First-principles data

crystal & space group & case & method & remark & result & expt. \\
\hline
In4Ga2AlAs7 & Cm & neutral As vacancy (site 1 of 7), 42-atom cell & r2SCAN+D3(BJ) & doubtful: the moment doesn't fit the electron count, so bands are partly filled on this k-mesh & total spin magnetic moment of the cell 0.875 μ_B; maximum site-projected spin moment 0.094 μ_B & - \\
tetragonal La₉Ga₄ & I4/m & (101) facet, 9.3 Å film & BEEF-vdW & - & density of electronic states g(E) within roughly 0.2 eV on either side of the Fermi level 1.281 states/eV per atom & - \\
Ca2Mg3Zn & R-3m & Au substituting for Zn, 1 in 4 & mBEEF & - & density of electronic states g(E) within roughly 0.4 eV on either side of the Fermi level 0.610 states/eV per atom & - \\
hexagonal FrZnBi & P6̄m2 & (112̄0) facet, 11.7 Å film & r2SCAN+SOC & - & calculated minimum vertical band gap 0.536 eV & - \\
triclinic FePdNi₃ & P1̄ & - & EAM (force field) & without LO-TO splitting & top zone-centre optical mode 279 cm^-1 & - \\
Pt3S2Se2Te2 & P3m1 & - & r2SCAN+D3(BJ) & - & lattice parameter along the a axis 3.782 Å; lattice constant c 15.46 Å & - \\
monoclinic Y₄SiSbTe₂ & P2/m & - & r2SCAN & - & density of electronic states g(E) within roughly 0.4 eV on either side of the Fermi level 0.283 states/eV per atom & - \\
trigonal KRuTeO₆ & P312 & point defect Ruᵢ (q = 0), 27-atom cell, from the pure elements & SOGGA11 & not the ground state; doubtful: it includes the strain energy of another functional's geometry & E_f 0.55 eV & - \\
chalcopyrite magnesium silicon arsenide & - & point defect Ru_Mg, 1 in 10 & DD-r2SCANH & - & calculated largest eigenvalue gap in the neighborhood of the Fermi level 1.289 eV; calculated E_LUMO − E_HOMO 1.289 eV; total spin magnetic moment of the cell 2 μ_B; maximum site-projected spin moment 1.276 μ_B & undoped MgSiAs2 (I-42d): band gap = 1.83 eV \\
orthorhombic Ti₂TaMoS₈ & Imm2 & - & rev-vdW-DF2 & - & E_form -1.21 eV per atom & - \\
hexagonal Mg₃YCu₃ & P6₃/m & - & HSE06 & doubtful: it includes the strain energy of another functional's geometry & E_form -0.13 eV per atom & - \\
trigonal HfRhP & P31m & point defect Rh_Hf (q = 0), 27-atom cell & rSCAN & - & density of electronic states g(E) within roughly 0.4 eV on either side of the Fermi level 0.491 states/eV per atom & - \\
Ba₆Pd₂Zn & - & thin (112̄0)-oriented layer, about 8 Å thick (on the ordered crystal's own axes), with Ca for the outermost Ba & HSE12+SOC & - & E_vac − E_VBM 2.48 eV & - \\
Y2Rh2Au & P4/mbm & - & PBEsol & - & density of electronic states g(E) within roughly 0.2 eV on either side of the Fermi level 0.574 states/eV per atom; Voigt–Reuss–Hill shear modulus 36.41 GPa; VRH-averaged elastic modulus E 99.40 GPa; C11 168.1 GPa; C12 118.7 GPa; C13 95.02 GPa & - \\
trigonal Ti₆AuAs₂ & P31m & - & r2SCAN-L & - & density of electronic states g(E) within roughly 0.4 eV on either side of the Fermi level 0.783 states/eV per atom & - \\
CaAuSb & P63mc & (11-20) surface, 4.6 Å film & HSE06 & - & calculated minimum vertical band gap 0.700 eV & - \\
Pb2TiSnO6 & R3 & Bi substituting for Pb (site 2 of 2), 1 in 8 & PBEsol & doubtful: the moment doesn't fit the electron count, so bands are partly filled on this k-mesh & total spin magnetic moment of the cell 0.778 μ_B; maximum site-projected spin moment 0.116 μ_B & - \\
monoclinic Pb₂CdO₂I₂ & C2/m & nanosheet, 2 layers & r2SCAN+rVV10 & - & CBM effective mass 0.35 m_0 & - \\
orthorhombic In₂PSb & Ima2 & (100) facet, 10.9 Å film & r2SCAN & - & calculated bandgap energy 0.86 eV & - \\
hexagonal LaZnIn & P6₃mc & point defect Ag_Zn, 1 in 8 & SevenNet-l3i5 (machine-learned potential) & - & substitution energy E_sub 0.18 eV & - \\
Sc₆Zr₂Ag & - & thin (101̄0)-oriented layer, about 15 Å thick (on the ordered crystal's own axes), with Hf for the outermost Sc & PBEsol & - & average nearest-neighbor distance 2.926 Å; thickness d from the bottommost to the topmost atom 12.69 Å; distance from a substituted site to the nearest host atom in the film 2.955 Å & - \\
tetragonal BaAl₂Te₄ & P4/nbm & (100) facet, 4.2 Å film & BLYP+D3 & - & E_vac − E_VBM 4.74 eV & - \\
IrNiCuAl & - & thin (110)-oriented layer, about 8 Å thick, with Co for the outermost Al & PBEsol & - & net magnetization 0.44 Bohr magnetons per atom & - \\
tetragonal BPSe₄ & I4̄ & point defect Hᵢ (q = 0), 30-atom cell & HSE06 & - & calculated E_LUMO − E_HOMO 0.929 eV; total spin magnetic moment of the cell 1 μ_B; maximum site-projected spin moment 0.222 μ_B & - \\
Fe4Co3NiB4 & Amm2 & neutral B vacancy, 36-atom cell, from the pure elements & SevenNet-l3i5 (machine-learned potential) & - & E_f 1.43 eV & - \\
cubic SrCaPtAu & F4̄3m & (110) facet, 5.1 Å film & TM & doubtful: it includes the strain energy of another functional's geometry & γ_surf 0.68 J/m^2 & - \\
rhombohedral CuHfNS & R3̄m & (112̄0) facet, 7.2 Å film & PBEsol & - & electron affinity 4.27 eV & - \\
Y3Ag2In & P4/mmm & - & r2SCAN & - & lattice parameter along the a axis 3.658 Å; lattice constant c 11.12 Å; mass per unit volume 6.668 g/cm³; average nearest-neighbor distance 3.156 Å; smallest interatomic separation 3.130 Å & - \\
Ta2NbWC2 & P3m1 & neutral Ta vacancy (site 1 of 2), 24-atom cell, from the pure elements & PBEsol & - & E_f 5.34 eV & - \\
trigonal La₃GeS₂ & P3̄m1 & (112̄0) facet, 10.6 Å film & PBEsol & - & calculated bandgap energy 0.00 eV & - \\
tetragonal Sc₄Bi₂O & I4/mmm & (100) facet, 4.3 Å film & LDA & - & density of electronic states g(E) within roughly 0.2 eV on either side of the Fermi level 1.706 states/eV per atom & - \\
monoclinic InCu₃Au₄Sn₄ & C2/m & - & r2SCAN & - & density of electronic states g(E) within roughly 0.4 eV on either side of the Fermi level 0.328 states/eV per atom & - \\